Simulation summary

* tetragonal BaSrZr2O6 in P4/mmm, (001) in-plane biaxial strain of +3.6%, no out-of-plane cell relaxation: PET-OMat-S+D3(BJ) (machine-learned potential) strain energy per atom 40.79 meV atom⁻¹, average in-plane stress (tensile positive) 11.33 GPa
* monoclinic SnSiS2Se2 in P2/m: PBE+D3(BJ) (remark: without LO-TO splitting) maximum zone-center phonon frequency (no LO-TO splitting) 424 cm⁻¹
* trigonal PbSiGe2 in P3m1: WC average DOS within approximately ±0.4 eV of the Fermi level 0.163 states/eV per atom
* monoclinic ordered Si0.5Sn0.5 in Cm, ε_biax = +1% in the (001) plane: DFT (PBEsol) cell volume per atom 27.0 Å³ per atom
* monoclinic GeSi2N4 in Pm, +1.5% [010] uniaxial strain: HSE06@PBE calculated Eg (direct) 5.005 eV
* BaCaTiZrO6 in F-43m: DFT (r2SCAN) ρ 5.177 g/cc, average nearest-neighbor distance 2.154 Å, unit-cell edge length a 8.089 Å, mean distance between the barium site and the 12 closest atoms 2.860 Å
* cubic VZn3 in Pm-3m: DFT-LDA average DOS within approximately ±0.2 eV of the Fermi level 0.472 states/eV per atom, mean Fermi speed 3.737 10⁵ m/s
* tetragonal HfZrSi2O8 in I-4m2, (001) in-plane biaxial strain of -4.5%, no out-of-plane cell relaxation: DFT (PBEsol) average in-plane stress (tensile positive) -29.68 GPa
* PbSi4C5 in R3m: GFN1-xTB (tight binding) hole effective mass mh* harmonically averaged over directions 1.508 mₑ
* fluorite-type BaF2: r²SCAN+D3(BJ) (remark: doubtful) hole effective mass mh* harmonically averaged over directions 3.790 mₑ
* MoReSe4, atomically thin sheet, uniaxial strain εyy = +1.6%, y in-plane and ⊥ shortest lattice vector: DFT (PBE) calculated band gap Eg 0.00 eV
* trigonal SnTiSe2Te2 in P3m1: DFT-LDA (remark: doubtful: it relaxed to a cell whose proportions differ from the given one's by over 8%) cell volume per atom 24.2 Å³ per atom
* Ti3Co3Ge2Si in P-62m: DFT (PBE) unit-cell edge length a 6.164 Å, c lattice constant 3.691 Å, ρ 6.749 g/cc, average nearest-neighbor distance 2.450 Å, shortest bond length from Ti to its first coordination sphere 2.607 Å, distance from titanium to the furthest atom in its first coordination sphere 3.189 Å
* MgCdSn2Se4 in P2/m: DFT-LDA cell volume per atom 23.9 Å³ per atom
* 2H delafossite CuInO2, ε_biax = -1.2% in the (0001) plane: MACE-MPA-0 (machine-learned potential) strain energy per atom 2.125 meV atom⁻¹, average in-plane stress (tensile positive) -2.009 GPa
* orthorhombic Dy8CoGa2Al in Cmc2_1: DFT (PBE) ΔHf -0.37 eV atom⁻¹
* orthorhombic GaAl2BN4 in Pmm2, external pressure of 8 GPa: optB88-vdW hole effective mass mh* harmonically averaged over directions 1.095 mₑ
* SrCrIn4 in Cmcm: DFT (PBE) cell volume per atom 26.4 Å³ per atom
* tetragonal Ba2ZrPbO6 in P4/mmm: DFT (r2SCAN) conduction-band effective mass 0.22 mₑ
* Ga4TeSe2S in P3m1, -1% uniaxial strain along [11-20]: SevenNet-l3i5+D3(BJ) (machine-learned potential) strain energy per atom 0.392 meV atom⁻¹, uniaxial tensile stress (negative in compression) -0.494 GPa
* Ga2Sb2S3Te3, atomically thin sheet: DFT (PBEsol) (remark: doubtful) electron affinity (EA) 4.56 eV
* InGaP2 in P3m1: DFT (r2SCAN) cell volume per atom 23.1 Å³ per atom
* rutile TiO2 in P4_2/mnm: GFN1-xTB (tight binding) cell volume per atom 9.3 Å³ per atom; vs measured: volume = 10.40 Å³/atom (diffraction)
* trigonal RuMoCN in P3m1: MS2 (remark: doubtful: it includes the strain energy of another functional's geometry) ΔHf 0.14 eV atom⁻¹